Computed values

delafossite copper(I) aluminate (space group R-3m, rhombohedral) (4 GPa) was studied in revPBE, where its theoretical band gap equals 2.04 eV.
B2 nickel monoaluminide was studied in PBE, where its theoretical band gap equals 0.00 eV. Measurements on it find a band gap of 0 eV (CsCl structure, metallic, no gap).
Within HSE06, hexagonal diamond Si (space group P63/mmc) (at 4 GPa) is found to have a theoretical band gap of 0.90 eV. When Si (4H, P63/mmc) at ambient pressure is measured, the optical gap is 1.2 eV (single crystal).
Within r²SCAN, alpha-calcium metal is found to have a theoretical band gap of 0.00 eV. When it is measured, the band gap is 0 eV (a metal, no gap).
C (space group Fd-3m) (-1.6% biaxial strain in the (001) plane) was studied in GW (G0W0 from PBE), where its theoretical band gap equals 5.28 eV. Experimentally, unstrained C (diamond, Fd-3m) has a band gap of 5.5 eV (bulk).
Within r²SCAN, AlB2-type tantalum diboride (+1.8% shear deformation between [1-100] and [0001]) is found to have a theoretical band gap of 0.00 eV. When unstrained TaB2 (P6/mmm) is measured, the band gap is 0 eV (metallic, no gap).
Within PBE0@PBE, CuAu-ordered Ga2PAs (space group P-4m2) is found to have a theoretical band gap of 2.49 eV. When GaP0.5As0.5 (alloy, F-43m) is measured, the band gap is 2.05 eV.
Within GLLB-SC, Al₄SbP₃ (space group P-43m, cubic) is found to have a theoretical band gap of 1.36 eV.
Within r²SCAN, LaRh₂B₂C (space group I4/mmm, tetragonal) (in the LaNi₂B₂C lattice) is found to have a theoretical band gap of 0.00 eV.
rock salt calcium sulphide (space group Fm-3m, cubic) was studied in HSE06@PBE, where its theoretical band gap equals 3.50 eV. Experimentally, CaS (Fm-3m) has a band gap of 4.41 eV.
zinc-blende AlAs (space group F-43m) (-0.8% biaxial strain in the (110) plane) was studied in GW (G0W0 from PBE), where its theoretical band gap equals 1.95 eV. Experimentally, unstrained AlAs (F-43m) has a band gap of 2.2 eV (298 K).
Within HSE06, fluorite CdF2 (space group Fm-3m) is found to have a theoretical band gap of 5.22 eV. When it is measured, the band gap is 8.0 eV (approximate value).
rock salt barium monotelluride (space group Fm-3m, cubic) was studied in GW (G0W0 from PBEsol), where its theoretical band gap equals 2.43 eV.
Cs₂HfI₆ (caesium hafnium iodide) (space group Fm-3m, cubic) was studied in HSE06@PBE, where its theoretical band gap equals 3.29 eV.
B2 MgAg (space group Pm-3m, cubic) (under biaxial strain of +2.4% in the (110) plane) was studied in PBEsol, where its theoretical band gap equals 0.00 eV. As measured, unstrained MgAg (Pm-3m) has a band gap of 0 eV (metallic, no gap).
c-boron nitride was studied in HSE06@PBE, where its theoretical band gap equals 5.87 eV. In experiments on it, the band gap is 6.4 eV (zincblende, 300 K).